First-principles data

Within rev-vdW-DF2, monoclinic VSnS₂Se₂ (space group Pm) (+3% (100) biaxial strain) is found to have an average volume per atom of 22.5 Å³ per atom.
Au2CdGeS4 (space group Pmn21) (+1.6% biaxial strain in the (100) plane) was studied in r2SCAN, where its average volume per atom equals 23.9 Å³ per atom.
Within PET-OMAD-S (machine-learned potential), YSc3In2N6 (space group Amm2) is found to have an average volume per atom of 12.2 Å³ per atom.
Within HSE06+D3(BJ), monoclinic C₁₈H₁₀Cl₂N₂O₄ (space group P2₁/c) (at p = 6 GPa) is found to have an average volume per atom of 8.3 Å³ per atom. When C18H10Cl2N2O4 (P21/c) at ambient pressure is measured, the volume is 10.73 Å³/atom (305 K, diffraction).
Within OFR2, hexagonal Cd₂WNbN₄ (space group P-6m2) (at p = 10 GPa) is found to have an average volume per atom of 11.1 Å³ per atom.
tetragonal Hf₂RuPdP₂ (space group P-4m2) was studied in PET-OMat-S (machine-learned potential), where its average volume per atom equals 17.9 Å³ per atom.
triclinic GaCl₃ (space group P-1) (at p = 8 GPa) was studied in vdW-DF3-opt2, where its average volume per atom equals 19.6 Å³ per atom. Experimentally, GaCl3 (C2/m) at ambient pressure has a volume of 29.31 Å³/atom (diffraction).
tetragonal Mn₂GaAl (space group P4/mmm) was studied in MACE-MPA-0 (machine-learned potential), where its average volume per atom equals 13.6 Å³ per atom.
Within HSE06, rhombohedral SrLa₂SnO₆ (space group R-3) is found to have an average volume per atom of 15.7 Å³ per atom.
Within PBEsol, orthorhombic Au₃RuF₇ (space group Imm2) is found to have an average volume per atom of 16.1 Å³ per atom.
trigonal TaRu₂P₂ (space group P-3m1) was studied in r2SCAN, where its average volume per atom equals 14.8 Å³ per atom.
Within HSE06, rhombohedral BaMgSeSO₈ (space group R3) (at p = 10 GPa) is found to have an average volume per atom of 11.7 Å³ per atom.